First-principles data

Formula & Symmetry & Theory & Formation energy from the elements [eV/atom] & expt. \\
\hline
Cs2F6ScV & I4/mmm & r²SCAN+U & -3.25 & - \\
CaHI (calcium hydride iodide) & P4/nmm & vdW-DF-cx & -1.19 & - \\
Au2Er7Po2 & Imm2 & r²SCAN & -0.82 & - \\
Cl6CsTc & C2/c & r²SCAN+rVV10 & -1.33 & - \\
Ca2MnO6Tc & P2_1/m & r²SCAN+U & -2.53 & - \\
Li3RbS4Ti & I222 & r²SCANh & -1.49 & - \\
FeRbTe2 & Cccm & r²SCAN+rVV10 & -0.61 & - \\
Co2O4P & I-42d & r²SCAN & -1.56 & - \\
RbCdCl3 (rubidium cadmium chloride) & P4/mbm & r²SCAN & -1.76 & RbCdCl3 (Pnma): formation enthalpy -856.3 kJ/mol, or -1.775 eV per atom (by solution calorimetry) \\
CrS2 (chromium disulfide) & Pnnm & PBE & -0.59 & - \\
Si (silicon) & C2/c & PBE & 0.22 & - \\
BBrF6S & Cm & r²SCAN+D4 & -2.08 & - \\
B8Ti3 & C2/m & PBE & -0.81 & - \\
Cs4P2O7 & C2 & r²SCAN & -2.40 & - \\
dolomite-type barium titanium borate & R-3 & r²SCAN+rVV10 & -3.10 & - \\
HgI2 (mercuric iodide) & Cmc2_1 & r²SCAN+D4 & -0.35 & formation enthalpy -24.6 kcal/mol (yellow, 298 K) \\